First-principles data

With r²SCAN, we obtain for ordered Ge<sub>0.5</sub>Sn<sub>0.5</sub>O<sub>2</sub> (Cmmm) a volume of 10.7 Å^3/atom.
Calculations on HfCl<sub>4</sub> (P2/c) with PBE+D3(BJ) yield a volume of 27.3 Å^3/atom. Measurements on it find a volume of 27.35 Å³/atom (diffraction).
With GGA-PBEsol, we obtain for NiRuGe<sub>2</sub> (Pmn2<sub>1</sub>) a volume of 13.9 Å^3/atom.
With GGA-PBEsol, we obtain for MgZnO2 (P3m1) a volume of 11.9 Å^3/atom.
With PBE+D3(BJ), we obtain for PbSiAs<sub>2</sub> (R3m) a volume of 27.8 Å^3/atom.
With GGA-PBEsol, we obtain for In4Sb3N (P-43m) a volume of 29.4 Å^3/atom.
Calculations on H<sub>2</sub>P<sub>2</sub>ZrO<sub>6</sub> (P-3m1) with PBE+D3(BJ) yield a volume of 12.7 Å^3/atom. When it is measured, the volume is 12.89 Å³/atom (diffraction).
Calculations on CuAu-ordered Al<sub>0.5</sub>Ga<sub>0.5</sub>N with GGA-PBEsol yield a volume of 10.9 Å^3/atom.
Calculations on chalcopyrite CdGeAs<sub>2</sub> with SevenNet-l3i5 (machine-learned potential) yield a volume of 26.4 Å^3/atom.
With optB88-vdW, we obtain for PtTe<sub>2</sub> (C2/m) a volume of 27.0 Å^3/atom. Experimentally, PtTe2 (P-3m1) has a volume of 24.43 Å³/atom (diffraction).
With PET-OMat-S (machine-learned potential), we obtain for half-Heusler HfPtGe (F-43m) a volume of 19.6 Å^3/atom.
With rev-vdW-DF2, we obtain for GeSb2Te4 (R3m) a volume of 31.2 Å^3/atom.
Calculations on NiRuSi<sub>2</sub> (P2<sub>1</sub>) with PET-OMat-S (machine-learned potential) yield a volume of 12.3 Å^3/atom.
With r²SCAN, we obtain for cubic BAs (F-43m) a volume of 13.7 Å^3/atom. As measured, it has a volume of 13.63 Å³/atom (diffraction).
Calculations on Sn<sub>3</sub>TiS<sub>4</sub>Te<sub>2</sub>Se<sub>2</sub> (C2/m) with PET-OMAD-S (machine-learned potential) yield a volume of 25.1 Å^3/atom.
With PET-MAD-S 1.6 (machine-learned potential), we obtain for Mg<sub>6</sub>As<sub>2</sub>BiSb (Fmm2) a volume of 26.7 Å^3/atom.
With r²SCAN, we obtain for ordered Sc<sub>0.75</sub>Al<sub>0.25</sub>N (C2/m) a volume of 10.6 Å^3/atom.
With GGA-PBE, we obtain for dhcp Co (P63/mmc) a volume of 10.9 Å^3/atom. Experiment gives Co (Fm-3m) a volume of 11.17 Å³/atom (diffraction).
Calculations on Ge2N2O (Cmc21) with SevenNet-0 (machine-learned potential) yield a volume of 14.3 Å^3/atom. As measured, it has a volume of 13.68 Å³/atom (diffraction).
With PET-OMAD-S (machine-learned potential), we obtain for Ti<sub>2</sub>HfN<sub>3</sub> (I4/mmm) a volume of 10.1 Å^3/atom.
Calculations on Cs2GeF6 (P-3m1) with DFT-LDA yield a volume of 16.3 Å^3/atom. As measured, Cs2GeF6 (Fm-3m) has a volume of 20.18 Å³/atom (diffraction).
With GGA-PBEsol, we obtain for Pb5S2Se3 (I4/mmm) a volume of 27.4 Å^3/atom.
With DFT-LDA, we obtain for KYF4 (R-3m) a volume of 14.7 Å^3/atom. Experimentally, KYF4 (P32) has a volume of 15.83 Å³/atom (293 K, diffraction).
Calculations on Ca2I3Br (C2/m) with PET-OMat-S (machine-learned potential) yield a volume of 40.7 Å^3/atom.